Calculated properties

- sodium metathioantimonite in R3m: hybrid DFT (HSE06) calculated band-gap energy 1.29 eV; vs experiment: NaSbS2 (monoclinic, C2/c): band gap = 1.73 eV (powder, 300 K, UV-Vis diffuse reflectance)
- C4 Si1 Ti1 V2 in P3m1, +1.5% strain applied along the [0001] axis: MS-PBEl calculated band-gap energy 0.00 eV
- BeO in I4/m: MS-B86bl calculated band-gap energy 7.03 eV; vs experiment: BeO (P63mc): band gap = 10.6 eV
- Ag1 Cd1 La1 P2 in P3m1: DFT (LDA) calculated band-gap energy 0.71 eV
- zircon-type dysprosium orthovanadate: HISS calculated band-gap energy 4.83 eV; vs experiment: band gap = 3.72 eV (powder, diffuse reflectance)
- F8 Hg1 Sr3 in Pm$\bar{3}$m: B3LYP calculated band-gap energy 5.37 eV
- Ba2 Mg1 Sb2 in Cmc2$_{1}$, same cell size and shape as Ba$_{2}$MgBi$_{2}$: DD-r2SCANH calculated band-gap energy 1.57 eV
- Al4P3As in P-4m2, +1.6% uniaxial strain along [100]: MN12-SX calculated band-gap energy 2.15 eV
- CaPdAlSi2 in I-4m2, +2.4% biaxial strain in the (100) plane: hybrid DFT (HSE06) calculated band-gap energy 0.00 eV
- Ga1 Ge1 Sb1 in R$\bar{3}$m: hybrid DFT (HSE06) calculated band-gap energy 0.00 eV
- CaSn2S3 in I4/mmm, +1.5% uniaxial strain along [100], other dimensions held: DFT (r2SCAN) calculated band-gap energy 0.29 eV
- Ga2AlPSb2 in Imm2, on the lattice of Ga2AlPAs2: GW (G₀W₀@r2SCAN) calculated band-gap energy 1.06 eV
- B6 Nb2 W1 in R$\bar{3}$m: rMS-RPBEl calculated band-gap energy 0.00 eV
- As1 Cd1 Ga1 S1 in R3m, (0001)-plane biaxial strain: -1%: GW (G₀W₀@HSE06) calculated band-gap energy 1.79 eV
- K3H2Cl in P-3m1: hybrid DFT (HSE06) calculated band-gap energy 4.81 eV
- Na2ScSbS4 in P2/m: DD-r2SCANH calculated band-gap energy 2.42 eV
- Cd2 Mn1 Te3 in P6$_{3}$mc: HISS (remark: not the ground state) calculated band-gap energy 1.97 eV
- Ag1 Cd6 Pt1 in Amm2: DFT (r2SCAN) calculated band-gap energy 0.00 eV
- Al1 Li1 O8 Se2 in C2/m: rMS-RPBEl (remark: doubtful: it relaxed to a cell whose proportions differ from the given one's by over 8%) calculated band-gap energy 3.50 eV
- B1 strontium monoxide: DD-RSH-CAM calculated band-gap energy 6.43 eV; vs experiment: band gap = 5.7 eV
- O2 Sr1 Tl2 in R$\bar{3}$m: vdW-DF-C09 calculated band-gap energy 1.52 eV
- tripotassium arsenide in P6$_{3}$/mmc: GLLB-SC calculated band-gap energy 2.10 eV
- ordered Ga$_{0.8}$Al$_{0.2}$P$_{0.8}$As$_{0.2}$ in Imm2, (010)-plane biaxial strain: +0.8%: DD-r2SCANH calculated band-gap energy 2.22 eV
- Ag1 Au2 Zn1 in P4/mmm, under an applied pressure of 3 GPa: r2SCAN+SOC calculated band-gap energy 0.00 eV